DFT results

PET-OMAD-S (machine-learned potential) run on AlIn₄N₃Sb₂ (Cm, No. 8) finished: cell volume per atom = 19.8 A^3/atom
SCAN run on Ba₂O₅Y₂ (C2/m, No. 12) finished: hole eff. mass (directional harmonic avg.) = 1.381 m₀
DD-PBE0 run on C6H5NSe3 (P21/m), at 1 GPa finished: computed minimum direct band gap = 1.607 eV
r2SCAN run on Ga₂SeTe₂ (Imm2, No. 44), [100] axis strained uniaxially by +1.5% finished: computed energy gap = 1.43 eV [expt.: unstrained Ga2SeTe2 (defect zincblende, vacancies without long-range order, F-43m): band gap 1.27 eV (optical transmission and reflectance)]
HSE06+D3 run on CH8AsN3O4 (P21/c), at 2 GPa finished: lattice constant a = 5.718 Å, lattice parameter b = 12.99 Å, cell length c = 7.799 Å, calculated density = 2.306 g/cm³, mean nearest-neighbour (NN) spacing = 1.131 Å, min. N–1NN distance = 1.010 Å [expt.: CH8AsN3O4 (P21/c): a = 6.157, b = 13.705, c = 7.721 Å (single crystal, 295 K, single-crystal X-ray diffraction, on the paper's own axes)]
PBEsol run on KBiSSe (Cm) finished: ΔEf = -0.81 eV per atom
PBEsol run on InOSc₃ (Pm3̄m, No. 221) (remark: without LO-TO splitting) finished: ω_max(Γ) = 471 cm^-1
MACE-MPA-0 (machine-learned potential) run on cesium copper tribromide (CsCuBr₃) (I4/mmm, No. 139) (remark: without LO-TO splitting) finished: ω_max(Γ) = 287 cm^-1
HSE06 run on copper aluminum disulfide (CuAlS₂) (Pmn2₁, No. 31) finished: computed minimum direct band gap = 1.387 eV [expt.: CuAlS2 (chalcopyrite, I-42d): band gap 3.5 eV]
HSE06 run on Ca₅Hg₅LiSn (Imm2, No. 44) finished: DOS near EF (about ±0.4 eV) = 0.428 states/eV per atom
PBEsol run on Ag₂IrMn₃ (Pm, No. 6) finished: min. Ir–1NN distance = 2.607 Å, longest Ir–X distance (X = first-shell neighbor) = 2.887 Å
r2SCAN run on VPO5 (P42/mbc), -1% uniaxial strain along [001] finished: electron effective mass m* = 2.86 m₀
PBEsol run on YPt2Sn (P63/mmc), -1.5% uniaxial strain along [1-100] finished: DOS near EF (about ±0.2 eV) = 0.440 states/eV per atom, E_strain = 2.101 meV/atom, longitudinal stress in uniaxial tension (+) or compression (−) = -2.319 GPa
PBEsol run on BaAg2CuF8 (I-4), at 15 GPa finished: DOS near EF (about ±0.4 eV) = 0.288 states/eV per atom, spin polarization near the Fermi level = 25.05 %, maximum site-projected spin moment = 0.511 μB
Stillinger-Weber (force field) run on Cd₂HgS₃ (Cc, No. 9) finished: polycrystalline shear modulus in the Voigt-Reuss-Hill approximation = 35.18 GPa, Hill Young's modulus EH = 89.07 GPa, VRH Poisson's ratio = 0.266, isotropic aggregate VP = 4.365 km s⁻¹, vt (polycrystal) = 2.465 km s⁻¹, Debye temperature derived from elastic moduli = 279.4 K
LDA run on tristrontium aluminate (Sr₃Al₂O₆) (I4/mmm, No. 139), (100)-plane biaxial strain: -2.4% finished: electron effective mass m* = 0.57 m₀